{"compound": "hexagonal SnZnCa", "space_group": "P63mc, no. 186", "system": "external pressure of 0.5 GPa", "method": "LDA", "remark": "without LO-TO splitting", "highest optical phonon frequency at Γ [cm^-1]": 236}
{"compound": "AlVPd2", "space_group": "P4/mmm", "method": "PBEsol", "enthalpy of formation [eV per atom]": -0.5}
{"compound": "monoclinic InAlPSb", "space_group": "Cm, no. 8", "method": "BLYP", "remark": "doubtful: it includes the strain energy of another functional's geometry", "enthalpy of formation [eV per atom]": -0.4}
{"compound": "Ta2Al3Pb", "space_group": "Fmmm", "method": "r2SCAN", "frequency of the lowest Γ-point optical mode (negative values denote imaginary frequencies) [cm^-1]": 18.40}
{"compound": "monoclinic Nb4Ge3Sn", "space_group": "Pm, no. 6", "method": "PBEsol", "enthalpy of formation [eV per atom]": 0.0}
{"compound": "orthorhombic Al3AgPtRu", "space_group": "Amm2, no. 38", "method": "PBEsol", "remark": "without LO-TO splitting", "highest optical phonon frequency at Γ [cm^-1]": 373}
{"compound": "SrAl2Te4", "space_group": "Cccm", "method": "AM05", "remark": "doubtful", "reciprocal of the direction-averaged inverse hole effective mass [m0]": 0.536}
{"compound": "delta-Al3Pd2", "system": "external pressure of 3 GPa", "method": "HSE06", "volume per atom [A^3/atom]": 16}
{"compound": "tetragonal Ga2Ni2La", "space_group": "I4/mmm, no. 139", "system": "at the lattice parameters of LaAg2Ga2", "method": "PBEsol", "mean density of states in a window of roughly ±0.2 eV centred on EF [states/eV per atom]": 0.850}
{"compound": "AgInTe2", "space_group": "P-4m2", "method": "LDA", "volume per atom [A^3/atom]": 32, "lab value": "AgInTe2 (I-42d): volume = 33.02 Å³/atom (diffraction)"}
{"compound": "orthorhombic AgRu3Ti4", "space_group": "Pmmm, no. 47", "system": "at the lattice parameters of Ti4Ru3Cu", "method": "MS0", "mean density of states in a window of roughly ±0.2 eV centred on EF [states/eV per atom]": 0.637}
{"compound": "cubic InNi2Ta", "space_group": "Fm-3m, no. 225", "method": "SOGGA", "volume per atom [A^3/atom]": 14}